| Formula | Space group | Case | Theory | Remark | Result | expt. |
|---|---|---|---|---|---|---|
| Al₂BSb₃ | #119 | - | LDA | - | minimum optical phonon frequency ω_min at the Γ point (imaginary modes negative) 54.09 1/cm | - |
| SnB₂TiS₆ | #148 | ε_biax = -0.5% in the (0001) plane | PET-OMat-S (machine-learned potential) | - | atomic volume 20.3 A^3/atom | - |
| CuAl2-type NiTa₂ | #140 | - | EAM (force field) | - | minimum optical phonon frequency ω_min at the Γ point (imaginary modes negative) 75.52 1/cm | - |
| Au₂BaSiO₃Se | #1 | - | HSEsol | - | calculated VBM–CBM gap 1.77 eV | - |
| Li₂TeBr₆ | #148 | - | r2SCAN+rVV10 | - | formation energy from the elements -1.21 eV per atom | - |
| intermetallic Y₆Zn₃AlGa₂ | #71 | - | MS1 | - | electronic density of states near the Fermi level (within about 0.4 eV) 0.589 states/eV per atom | - |
| intermetallic Y₃Ag₂Ga | #123 | - | PET-OMat-S (machine-learned potential) | - | minimum optical phonon frequency ω_min at the Γ point (imaginary modes negative) 65.22 1/cm | - |
| intermetallic HfMnCuRh | #216 | - | HSE06 | - | atomic volume 15.9 A^3/atom | - |
| Al₂GaAs₂Sb | #44 | ε_biax = +3.6% in the (010) plane | ωB97X | - | calculated VBM–CBM gap 5.29 eV | - |
| MgLaAg2Al | I-4m2 | - | vdW-DF3-opt2 | - | electronic density of states near the Fermi level (within about 0.2 eV) 0.789 states/eV per atom | - |
| sodium iridium fluoride (NaIrF₆) | #148 | - | r²SCAN | doubtful: the run may have ended in a false, metastable or unconverged electronic or spin state | formation energy from the elements -2.07 eV per atom | - |
| Zn2SnSiAs4 | I-42m | - | HISS | - | conduction-band effective mass 0.16 mₑ | - |
| ordered CdS₀.₇₅Se₀.₂₅ | #160 | - | r²SCAN | - | calculated VBM–CBM gap 1.18 eV | - |
| Bi₂Se₂IBr | #6 | - | rVV10 | without LO-TO splitting | highest optical phonon frequency at Γ 166 1/cm | - |
| BaTiO3 | Amm2 | +1.5% shear strain between [010] and [001] | r²SCAN | without LO-TO splitting | highest optical phonon frequency at Γ 547 1/cm | unstrained BaTiO3 (Amm2): highest zone-centre phonon 532 cm⁻¹ (Raman scattering) |
| vanadium silicide (V₅Si) | #65 | - | PET-OMat-S (machine-learned potential) | - | atomic volume 13.2 A^3/atom | - |
| intermetallic TaCu₅ | #65 | - | r²SCAN | - | electronic density of states near the Fermi level (within about 0.2 eV) 0.550 states/eV per atom | - |
| intermetallic AgHg₂Ga | #160 | - | PET-MAD-S 1.6 (machine-learned potential) | without LO-TO splitting | highest optical phonon frequency at Γ 142 1/cm | - |
| Hf2TaNi | P4/mmm | - | r²SCAN | - | ρλ figure of merit for c-axis transport 19.96 10⁻¹⁶ Ω m² | - |
| zinc gallium selenide (ZnGa₂Se₂) | #12 | at the lattice parameters of HgGa₂Se₂ | PBEsol | - | ⟨dNN⟩ 2.703 Å; mean distance d_avg of the 12 nearest atoms from the Zn site 3.729 Å | - |
| InYCO | #166 | - | HSE06 | - | calculated VBM–CBM gap 1.33 eV | - |
| intermetallic BaNiIn | #194 | - | MACE-MPA-0 (machine-learned potential) | - | atomic volume 29.4 A^3/atom | - |
| intermetallic RhNi₂Ag₃ | #123 | - | MACE-MPA-0 (machine-learned potential) | - | minimum optical phonon frequency ω_min at the Γ point (imaginary modes negative) 68.08 1/cm | - |
| SbTaO4 | I41/a | - | HSE06 | - | calculated VBM–CBM gap 3.48 eV | SbTaO4 (phase not stated): band gap 3.7 eV (powder) |
| intermetallic BaMg | #51 | - | r²SCAN | - | electronic density of states near the Fermi level (within about 0.4 eV) 0.949 states/eV per atom | - |
| Ba₄As₂BrI | #166 | - | r²SCAN | doubtful | directionally averaged hole effective mass (harmonic mean) 1.480 mₑ | - |
| scandium copper aluminum oxide (ScCu₃Al₂O₆) | #164 | - | PBEsol | - | B0 166 GPa | - |
| calcium cadmium copper oxide (CaCdCu₄O₆) | #25 | ε_biax = +1.5% in the (100) plane | PET-OMAD-S (machine-learned potential) | - | atomic volume 12.2 A^3/atom | - |
| Au₂K₂RbCsSb₂ | #6 | - | r²SCAN | - | atomic volume 37.4 A^3/atom | - |
| GaGeTe | #12 | - | BEEF-vdW | doubtful: differences from other cells or methods may come from unequal k-meshes, smearings or other settings; without LO-TO splitting | highest optical phonon frequency at Γ 270 1/cm | GaGeTe (alpha, trigonal layered, R-3m): highest zone-centre phonon 296 cm⁻¹ (300 K, Raman scattering) |
| beryllium zinc cadmium selenide (BeZn₂CdSe₄) | #111 | - | evGW@r2SCAN | - | calculated VBM–CBM gap 3.04 eV | - |
| Ta4Nb3W | P4/mmm | - | r²SCAN | - | mass per unit volume 13.91 g/cm^3; ⟨dNN⟩ 2.831 Å; a-axis length 3.277 Å; c 13.19 Å; mean distance d_avg of the 8 nearest atoms from the W site 2.802 Å | - |